We ran DFT-LDA on HgGa$_{2}$Se$_{2}$ [R$\bar{3}$m] and found that its hole eff. mass (directional harmonic avg.) is 0.159 m_e.
When Si2Ge3C [Imm2] (at 10 GPa) is calculated with HSE06 hybrid DFT, the cell volume per atom is 16.5 Å^3/atom.
When Cs$_{2}$GeF$_{2}$Cl$_{4}$ [I4/mmm] (+3% equibiaxial strain in (001), other strain components zero) is calculated with r2SCAN meta-GGA (remark: without LO-TO splitting), the top zone-centre optical mode is 605 1/cm.
We ran rev-vdW-DF2 on MgGa$_{5}$ [R32] and found that its electronic DOS in a window of about ±0.2 eV centered on the Fermi energy is 0.361 states/eV per atom.
In the lab, Ca2SiO4 (Pnma) shows a refractive index of 1.64 (γ, at 589 nm, least principal value). When calcio-olivine (dicalcium silicate) is calculated with GGA-PBEsol, the lowest optical-branch frequency at the BZ center (negative for an imaginary mode) is 74.97 1/cm, the mean electronic dielectric constant ε$_{∞}$ is 3.026 and the isotropically averaged refractive index n(λ → ∞) is 1.740.
We ran GGA-PBEsol on Sc$_{4}$Ir$_{3}$ [R$\bar{3}$m] (remark: without LO-TO splitting) and found that its top zone-centre optical mode is 279 1/cm.
We ran SG4 on HgZn4Te5 [Imm2] and found that its CBM effective mass is 0.06 m_e.
When CaSn$_{2}$Sb [P4/mmm] ((001)-plane biaxial strain: -1.5%) is calculated with DFT-LDA, the lowest optical-branch frequency at the BZ center (negative for an imaginary mode) is 59.41 1/cm.
We ran GGA-PBEsol on NaIrS$_{2}$ [R$\bar{3}$m] and found that its bulk elastic modulus is 75 GPa.
We ran PET-OMat-S (machine-learned potential) on Ga$_{2}$Al$_{4}$N$_{5}$P [P3m1] ((11$\bar{2}$0)-plane biaxial strain: +0.75%) and found that its cell volume per atom is 12.4 Å^3/atom.
We ran r2SCAN meta-GGA on Zr2NbC [P-6m2] and found that its electronic DOS in a window of about ±0.2 eV centered on the Fermi energy is 0.945 states/eV per atom.
We ran PET-OMat-S (machine-learned potential) on CsNaHgSe2 [I-4m2] and found that its cell volume per atom is 32.2 Å^3/atom.
We ran GGA-PBEsol on BaMg2O3 [Immm] (-2.25% biaxial strain in the (010) plane) and found that its cell volume per atom is 12.8 Å^3/atom.
We ran r2SCAN meta-GGA on Zn$_{2}$Cd$_{3}$S$_{3}$Te$_{2}$ [R3m] (remark: doubtful: the gap is so narrow that the bands may be inverted) and found that its hole eff. mass (directional harmonic avg.) is 0.293 m_e.
We ran GGA-PBEsol on MgSc$_{2}$O$_{4}$ [Fd$\bar{3}$m] and found that its formation energy is -3.38 eV/atom.
When Be$_{2}$Hg$_{2}$STe$_{3}$ [Pmm2] ((001)-plane biaxial strain: -1%) is calculated with GGA-PBEsol, the elastic strain energy is 1.104 meV/atom and the average of the two in-plane principal stresses (tension taken as positive) is -0.703 GPa.
We ran AK13 on Hf$_{3}$Si$_{5}$C$_{8}$ [P3m1] and found that its hole eff. mass (directional harmonic avg.) is 0.552 m_e.
We ran optB88-vdW on Ca2NiPdIn4 [Amm2] and found that its theoretical VBM–CBM gap is 0.00 eV.
In the lab, Cd4HgTe5 (alloy, F-43m) at ambient pressure shows a band gap of 1.05 eV (300 K, optical transmission). When Cd4HgTe5 [R3m] (at 8 GPa) is calculated with AM05, the theoretical VBM–CBM gap is 0.83 eV.
When RbICl2 [R-3m] is calculated with LDA (VWN), the CBM effective mass is 0.80 m_e.
We ran optB88-vdW on NbW$_{4}$Mo [C2/m] (at 4 GPa) and found that its theoretical VBM–CBM gap is 0.00 eV.
When ZrZnCu$_{4}$ [F$\bar{4}$3m] (at the lattice parameters of ZrAuCu$_{4}$) is calculated with GGA-PBEsol, the lowest optical-branch frequency at the BZ center (negative for an imaginary mode) is 97.71 1/cm.
When SrAg$_{5}$ [F$\bar{4}$3m] (at 0.5 GPa) is calculated with HSE06 hybrid DFT (remark: without LO-TO splitting), the top zone-centre optical mode is 205 1/cm.
We ran DFT-LDA on TiRu3 [P63/mmc] (remark: doubtful: it includes the strain energy of another functional's geometry) and found that its formation energy is -0.19 eV/atom.
We ran PET-OMAD-S (machine-learned potential) on W$_{2}$Ru$_{3}$Al$_{3}$ [Amm2] and found that its bulk elastic modulus is 228 GPa.
When Zn4SeS2Te [I-4] is calculated with r2SCAN meta-GGA, the a-axis lattice constant is 5.643 Å, the c-axis length is 11.25 Å, the density ρ is 4.934 g/cm³, the mean distance to the closest neighbouring atom is 2.396 Å, the shortest S nearest-neighbour distance is 2.347 Å and the longest S bond length in the first coordination shell is 2.361 Å.
We ran r2SCAN meta-GGA on chalcopyrite GaAlN$_{2}$ (-2.25% equibiaxial strain in (001), other strain components zero) and found that its mean distance to the closest neighbouring atom is 1.876 Å, its shortest N nearest-neighbour distance is 1.859 Å and its longest N bond length in the first coordination shell is 1.926 Å.
We ran GGA-PBEsol on CuPb$_{2}$P$_{3}$ [Imm2] and found that its formation energy is 0.17 eV/atom.
Measurements on unstrained RuSi (P213) find a band gap of 0.26 eV (electrical transport). When B20 ruthenium monosilicide (uniaxially strained by -0.5% along [110]) is calculated with GGA-PBEsol, the theoretical lowest direct band-gap energy E$_{dir}$ is 0.339 eV.
We ran HSE06 hybrid DFT on Ba$_{2}$CaZn$_{3}$O$_{3}$S$_{3}$ [R3] and found that its theoretical lowest direct band-gap energy E$_{dir}$ is 3.648 eV.
We ran PBEsol+D3(BJ)-ATM on Mg$_{2}$Sc$_{2}$N$_{2}$SO [I4/mmm] (remark: doubtful: the cell and its end members may not have kept one structure) and found that its enthalpy of mixing ΔH$_{mix}$ from the P4/mmm end members MgScNO and MgScNS is 47.70 meV/atom.
We ran r2SCAN meta-GGA on RbKNa$_{2}$MgZn$_{3}$P$_{4}$ [Cm] and found that its density ρ is 3.148 g/cm³, its mean distance to the closest neighbouring atom is 2.703 Å, its a-axis lattice constant is 8.278 Å, its lattice constant b is 8.342 Å, its c-axis length is 8.877 Å and its β (conventional cell) is 117.6 degrees.